DFT results

## trigonal Ag2AsCaPSr (#164)
PBEsol0 results
theoretical smallest direct gap: 1.152 eV

## rhombohedral Ge3Mg4Se5Te2 (#160), -3% (0001) biaxial strain, out-of-plane dimension fixed
HSE06 results
theoretical smallest direct gap: 1.446 eV
energy relative to the unstrained cell: 20.17 meV/atom
mean in-plane stress, positive in tension: -5.018 GPa

## tetragonal Cs2MgS4Sn (#121)
HSE06 results
theoretical smallest direct gap: 3.572 eV
hole mass (harmonic mean over directions): 0.896 m_e

## trigonal KP2TlZn2 (#164), with the lattice vectors of RbTlZn2P2
MS-B86bl results
theoretical smallest direct gap: 1.202 eV

## triclinic C5H4N2O3S2 (#2), under 4 GPa pressure
HSE06+D3 results
theoretical smallest direct gap: 3.127 eV

## rhombohedral Al7BiP2Sb4 (#160)
HSE06 results
theoretical smallest direct gap: 0.515 eV

## LaCrO3 (Imma)
ωB97X results
theoretical smallest direct gap: 9.764 eV
largest spin moment on one atom: 2.786 μB
experiment: LaCrO3 (orthorhombic, Pnma): optical gap 3.4 eV (optical measurement); LaCrO3 (perovskite, Pnma): ordered moment 2.8 μB (for Cr)

## tetragonal CdO2S12Si4Sr4Zn (#81), +1% uniaxial deformation along [100]
r²SCAN+D3(BJ)-ATM results
theoretical smallest direct gap: 3.869 eV

## monoclinic GaIn3SSe3 (#8), -1% biaxial strain parallel to (100)
HSE06+D3 results
theoretical smallest direct gap: 1.691 eV
energy relative to the unstrained cell: 1.794 meV/atom
mean in-plane stress, positive in tension: -0.989 GPa

## Ta3NbSn2O12 (P1)
HSE06 results
theoretical smallest direct gap: 2.931 eV

## orthorhombic SSi (#36)
HSE06+D3(BJ) results
remark: doubtful: the cells may differ in a second way, such as a distortion that only some of them made, so their differences needn't come from the stated change
theoretical smallest direct gap: 0.815 eV

## Ga2TeSe (Ima2), +3% biaxial strain in the (001) plane, other dimensions held
rMS-RPBEl results
theoretical smallest direct gap: 0.559 eV
experiment: GaTe0.5Se0.5 (alloy, monoclinic, C2/m): band gap 1.8 eV (nanostructure, photoluminescence)